With r2SCAN+rVV10, we obtain for wurtzite-derived beryllium silicon nitride a computed bandgap of 5.75 eV. With DD-RSH-CAM with spin-orbit coupling, we obtain for Li$_{4}$P$_{2}$Sr (R$\bar{3}$m, no. 166) a computed bandgap of 1.91 eV. Calculations on I$_{2}$Se$_{2}$V (C2/m, no. 12) with r2SCAN+rVV10 yield a computed bandgap of 1.17 eV. Calculations on Li$_{5}$O$_{13}$Tc$_{3}$ (P2$_{1}$, no. 4) (start: r²SCAN) with GW (G₀W₀@r2SCAN) yield a computed bandgap of 2.98 eV. With HSE, we obtain for cesium tellurium iodide (P$\bar{3}$m1, no. 164) a computed bandgap of 1.90 eV. As measured, Cs2TeI6 (Fm-3m) has an optical gap of 1.59 eV (UV-vis reflectance). Calculations on AgO$_{6}$P$_{2}$ (P2/m, no. 10) with r²SCAN yield a computed bandgap of 0.89 eV. With GGA-PBE, we obtain for LiSc$_{4}$Sn$_{3}$ (P$\bar{6}$c2, no. 188) a computed bandgap of 0.00 eV. Calculations on LiO$_{4}$ScZr (Pca2$_{1}$, no. 29) with HSE yield a computed bandgap of 5.71 eV. Calculations on Ni2In-type rubidium sulfide with DD-RSH-CAM with spin-orbit coupling yield a computed bandgap of 4.25 eV. With evGW0, we obtain for NaPZn (Pnma, no. 62) a computed bandgap of 1.88 eV. Calculations on AgFeMn$_{2}$Te$_{4}$ (P$\bar{4}$m2, no. 115) with r²SCAN yield a computed bandgap of 0.00 eV. With r²SCAN, we obtain for As$_{2}$GeMn$_{3}$Ru$_{3}$ (P$\bar{6}$2m, no. 189) a computed bandgap of 0.00 eV. With r²SCAN, we obtain for BiO$_{6}$PaRa$_{2}$ (C2/m, no. 12) a computed bandgap of 2.71 eV. Calculations on CdF$_{6}$HgSr (Imm2, no. 44) with HSE yield a computed bandgap of 4.58 eV. Calculations on Pd$_{3}$Sb (Pmma, no. 51) with r²SCAN yield a computed bandgap of 0.00 eV. Calculations on AuKS (Cmcm, no. 63) with DD-r2SCANH with spin-orbit coupling yield a computed bandgap of 3.71 eV. With HSE, we obtain for CuGe$_{4}$P$_{3}$ (Pc, no. 7) a computed bandgap of 0.59 eV. Calculations on calcium carbonate (Cmcm, no. 63) with an optimally tuned hybrid yield a computed bandgap of 8.72 eV. Calculations on ScHf4N5 (C2/m) with r²SCAN yield a computed bandgap of 0.00 eV. With r²SCAN, we obtain for Li3PdZn2 (P4/mmm) (no spin) a computed bandgap of 0.00 eV. Calculations on MnNiO$_{2}$ (Fd$\bar{3}$m, no. 227) with r²SCAN yield a computed bandgap of 1.59 eV. With r²SCAN, we obtain for LiO$_{4}$Sr$_{2}$Tl (P2/m, no. 10) a computed bandgap of 1.83 eV. Calculations on NaLiTa2O6 (R3) (no spin) with r²SCAN yield a computed bandgap of 5.13 eV. Calculations on Cu2CdI4 (I-42m) with HSE yield a computed bandgap of 2.64 eV. Calculations on zinc-blende gallium arsenide (F$\bar{4}$3m, no. 216) with DD-r2SCANH with spin-orbit coupling yield a computed bandgap of 1.26 eV. Experiment gives it a band gap of 1.42 eV (cubic, direct). Calculations on Cu$_{5}$Li$_{2}$Ni (F222, no. 22) with r²SCAN yield a computed bandgap of 0.00 eV. Calculations on NdThOs3Si3 (Pmmn) with r²SCAN (remark: 4f levels left out) yield a computed bandgap of 0.00 eV. With HSE, we obtain for α-potassium nitrate a computed bandgap of 4.96 eV. With HSE, we obtain for Au$_{2}$S$_{4}$SnSr (I222, no. 23) a computed bandgap of 1.42 eV. With HSE, we obtain for CaMg$_{2}$Sb$_{2}$ (P$\bar{3}$m1, no. 164) a computed bandgap of 1.35 eV. Calculations on ordered LaGa$_{0.5}$Al$_{0.5}$O$_{3}$ (R$\bar{3}$, no. 148) with DD-r2SCANH with spin-orbit coupling yield a computed bandgap of 6.65 eV. Calculations on MnCrTe2Br (Pnma) with r2SCAN+rVV10 yield a computed bandgap of 0.23 eV.